Computed values

Task: estimate the PBE result for cubic Sr2ZrFeO6 (Fm-3m).
Answer: cell parameter a 7.940 Å, calculated density 5.550 g/cc and average nearest-neighbor distance 2.096 Å

Q: What does PBEsol give for tetragonal ZrVTe8 (P422)?
A: The cell parameter a is 6.432 Å, the unit-cell edge length c is 6.891 Å, the calculated density is 6.774 g/cc, the average nearest-neighbor distance is 2.827 Å, the min. Te–1NN distance is 2.815 Å and the largest Te–ligand distance in the first coordination shell is 2.936 Å.

Task: estimate the LDA result for monoclinic Fe7Ni (C2/m) ((001) in-plane biaxial strain of +2%).
Answer: cell parameter a 9.294 Å, lattice parameter b 7.954 Å, unit-cell edge length c 2.354 Å, calculated density 8.731 g/cc, average nearest-neighbor distance 2.354 Å and min. Ni–1NN distance 2.354 Å

Task: estimate the PBE result for KNaTaNbO6 (Pmmm).
Answer: cell parameter a 4.001 Å, lattice parameter b 5.659 Å, unit-cell edge length c 5.662 Å, calculated density 5.595 g/cc and average nearest-neighbor distance 2.165 Å

Q: What does r²SCAN give for TaNb2VO10 (Pm)?
A: The cell parameter a is 3.825 Å, the lattice parameter b is 3.773 Å, the unit-cell edge length c is 12.85 Å, the calculated density is 5.173 g/cc, the average nearest-neighbor distance is 1.862 Å and the β angle of the conventional unit cell is 91.42 °.

Q: What does PBE+D3(BJ) give for AlCl3 (C2/m) (-2.25% biaxial strain in the (001) plane)?
A: The cell parameter a is 5.802 Å, the lattice parameter b is 10.04 Å, the unit-cell edge length c is 6.202 Å, the calculated density is 2.575 g/cc, the average nearest-neighbor distance is 2.314 Å and the min. Cl–1NN distance is 2.313 Å.
Measurements on AlCl3 (C2/m) find a = 5.914, b = 10.234, c = 6.148 Å (diffraction structure refinement, on the paper's own axes). Measurements on unstrained AlCl3 (C2/m) find a density of 2.44 g/cm³ (288 to 298 K).

Task: estimate the PBEsol result for tetragonal ordered Zr0.5Ti0.5Cu (P4mm).
Answer: cell parameter a 4.390 Å, unit-cell edge length c 9.601 Å, calculated density 7.165 g/cc and average nearest-neighbor distance 2.666 Å

Q: What does PBEsol give for Mn2CoNiGe2 (P-6m2)?
A: The cell parameter a is 4.026 Å, the unit-cell edge length c is 5.094 Å, the calculated density is 8.657 g/cc and the average nearest-neighbor distance is 2.393 Å.

Q: What does PBEsol give for LaYCuS4 (I4mm) (at 5 GPa)?
A: The cell parameter a is 4.169 Å, the unit-cell edge length c is 15.13 Å, the calculated density is 5.298 g/cc, the average nearest-neighbor distance is 2.454 Å, the min. Cu–1NN distance is 2.221 Å and the largest Cu–ligand distance in the first coordination shell is 2.248 Å.

Task: estimate the PBEsol result for α-YAl3 ((0001) in-plane biaxial strain of -1.2%).
Answer: cell parameter a 6.156 Å, unit-cell edge length c 4.592 Å, calculated density 3.743 g/cc, average nearest-neighbor distance 2.818 Å, min. Al–1NN distance 2.750 Å and largest Al–ligand distance in the first coordination shell 3.406 Å
Experimentally, unstrained YAl3 (hexagonal, high-temperature) has a density of 3.6 g/cm³. Experimentally, unstrained YAl3 (Ni3Sn type, P63/mmc) has a = 6.276, c = 4.582 Å (single crystal, X-ray diffraction).

Task: estimate the r²SCAN result for TaNb3P4 (C2) (+1.5% uniaxial strain along [100]).
Answer: cell parameter a 4.786 Å, lattice parameter b 11.35 Å, unit-cell edge length c 4.715 Å, calculated density 7.566 g/cc, average nearest-neighbor distance 2.536 Å and min. Nb–1NN distance 2.536 Å

Task: estimate the PBEsol result for anti-CdCl2-type Cs2O ((0001) in-plane biaxial strain of -2.4%).
Answer: cell parameter a 4.026 Å, unit-cell edge length c 21.16 Å, calculated density 4.727 g/cc, average nearest-neighbor distance 2.795 Å, min. Cs–1NN distance 2.795 Å and largest Cs–ligand distance in the first coordination shell 2.795 Å
Experiment gives unstrained Cs2O (C19 (CdCl2 type), R-3m) a = 4.28 Å. Experiment gives unstrained Cs2O (R-3m) a density of 4.65 g/cm³.

Q: What does PBE+U give for monoclinic Pb2NiNb2O8 (P2_1/m)?
A: The cell parameter a is 7.713 Å, the lattice parameter b is 6.730 Å, the unit-cell edge length c is 9.016 Å and the β angle of the conventional unit cell is 108.9 °.

Q: What does PBE+U give for GdCo2Sn4 (Pnma)?
A: The cell parameter a is 18.24 Å, the lattice parameter b is 4.354 Å and the unit-cell edge length c is 7.108 Å.

Q: What does r²SCAN give for monoclinic ordered Si0.5Ge0.125Sn0.375 (Cm) (under uniaxial strain of +2% in the [100] direction)?
A: The cell parameter a is 8.506 Å, the lattice parameter b is 8.268 Å, the unit-cell edge length c is 5.871 Å, the calculated density is 4.353 g/cc, the average nearest-neighbor distance is 2.497 Å and the min. Si–1NN distance is 2.425 Å.

Q: What does PBEsol give for NbRu (P4/mmm) (at 20 GPa)?
A: The cell parameter a is 2.961 Å, the unit-cell edge length c is 3.288 Å, the calculated density is 11.17 g/cc, the average nearest-neighbor distance is 2.662 Å, the min. Ru–1NN distance is 2.662 Å and the largest Ru–ligand distance in the first coordination shell is 3.288 Å.
Measurements on NbRu (β' martensite, tetragonal, P4/mmm) at ambient pressure find a = 3.106 Å (intermediate-temperature phase).